Formula  Space group  Case  lab value  Functional  V/N [Å^3/atom]
ordered Ge0.125Si0.875  Pmm2  +2% strain applied along the [001] axis  -  MACE-MPA-0 (machine-learned potential)  20.9
Ta2W2Mo  C2/m  -  -  EAM (force field)  16.6
SrZn2P4  I4/mmm  -  -  PET-MAD-S 1.6 (machine-learned potential)  20.7
InGa5P5Sb  P3m1  -  -  PBEsol  22.3
Rb2Mg2PAs  P4mm  -  -  PET-OMAD-S (machine-learned potential)  27.1
MgTiNi2  Fm-3m  -  -  PET-OMat-S (machine-learned potential)  13.6
ordered AlAs0.5Sb0.5  P3m1  pressure: 1 GPa  -  SCAN  25.6
CuAl3  P-3m1  -  -  vdW-DF-cx  14.8
Ag2GeS3  Cc  -0.5% equibiaxial strain in (010)  unstrained Ag2GeS3 (Cmc21): volume = 22.06 Å³/atom (diffraction)  PBEsol  21.4
ordered Ba0.75Ca0.25Se  Cmmm  -  -  r2SCAN  34.1
Ra3SrCa2Se3Te3  Cm  -  -  r2SCAN  37.0
Pt2Au  Fmmm  -  -  r2SCAN  16.0